Calculated properties

SevenNet-l3i5 (machine-learned potential) predicts that GdKO$_{6}$Ru$_{2}$ [P4/mmm, No. 123] has a volume of 12 Å³/atom.
DFT (r2SCAN) gives O$_{9}$Pb$_{3}$Ti$_{2}$Zr [Cm, No. 8] a volume of 13 Å³/atom.
MACE-MPA-0 (machine-learned potential) predicts that chromous sulfide [P6$_{3}$/mmc, No. 194] (-1.2% biaxial strain parallel to (0001)) (remark: doubtful: it relaxed to a cell whose proportions differ from the given one's by over 8%) has a volume of 14 Å³/atom. In the lab, unstrained CrS (P63/mmc) shows a volume of 14.81 Å³/atom (diffraction).
rev-vdW-DF2 gives strontium indium oxide [R$\bar{3}$m, No. 166] a volume of 16 Å³/atom. Experimentally, SrIn2O4 (Pnma) has a volume of 13.10 Å³/atom (diffraction).